Calculated properties

Within PW91, a (110) slab of body-centered cubic Mo (6.7 Å thick layer) is found to have an electron work function of 4.7 eV. Experiment gives it a work function of 4.95 eV ((110) face).